β-GeBr4, +1.5% biaxial strain in the (001) plane; r²SCAN+D3(BJ); largest Ge–ligand distance in the first coordination shell 2.284 angstrom; relative change in the (001) interplanar spacing -0.793 %
tetragonal MgCdSe2 (I-42d, tetragonal); PBEsol; bulk modulus K 49 GPa
rhombohedral GaSnB2 (R-3m, rhombohedral), at 7.5 GPa; r²SCAN+D3(BJ)-ATM; density of states within about 0.2 eV of the Fermi energy 0.342 states/eV per atom; ⟨vF⟩ 12.62 10⁵ m/s
cubic perovskite BaMoO3 (Pm-3m); r2SCAN (remark: without LO-TO splitting); highest-frequency Γ mode without LO–TO splitting 536 cm⁻¹
hexagonal-diamond Ge, +3.6% shear strain between [11-20] and [0001]; PBE; average nearest-neighbor distance 2.483 angstrom; shortest center-to-vertex distance in the Ge coordination polyhedron 2.483 angstrom; largest Ge–ligand distance in the first coordination shell 2.508 angstrom
CrFeBr6, two-dimensional structure; PBE (remark: not the ground state); largest local spin magnetic moment μ_spin 3.799 μ_B
TiSiC2 (P63mc), +3% biaxial strain in the (0001) plane; LDA; electron effective mass m* 0.42 m_0
orthorhombic Fe2RhCo (Cmcm, orthorhombic), +1.5% biaxial strain in the (001) plane; PBE; largest Rh–ligand distance in the first coordination shell 2.976 angstrom; relative change in the (001) interplanar spacing -1.215 %
monoclinic ZrSnO4 (P2/c, monoclinic); PBE; mean distance d_avg of the 6 nearest atoms from the Sn site 2.101 angstrom
orthorhombic In2TeS (Fmmm, orthorhombic); PBE; ΔEf -0.33 eV/atom
monoclinic GaSc3N4 (C2/m, monoclinic); PBE; electron effective mass m* 0.33 m_0
monoclinic GeZrO4 (P21/m, monoclinic), +1% uniaxial strain along [010]; SevenNet-l3i5 (machine-learned potential); strain energy 0.587 meV atom⁻¹; uniaxial tensile stress (negative in compression) 1.546 GPa
monoclinic Mn5Se8 (C2/m, monoclinic); RPBE; density of states within about 0.4 eV of the Fermi energy 0.609 states/eV per atom; electron spin polarization in an energy window around EF 6.97 %; largest local spin magnetic moment μ_spin 3.098 μ_B
orthorhombic HfTiSi2 (Pmc21, orthorhombic), +1.5% biaxial strain in the (001) plane; LDA; cell volume per atom 15.6 A^3/atom
orthorhombic Y2BiSbO7 (Imma, orthorhombic); BLYP (remark: doubtful: it includes the strain energy of another functional's geometry); ΔEf -2.47 eV/atom
WC-type MoP; PET-MAD-S 1.6 (machine-learned potential); cell volume per atom 14.4 A^3/atom; vs observed: volume 14.35 Å³/atom (diffraction)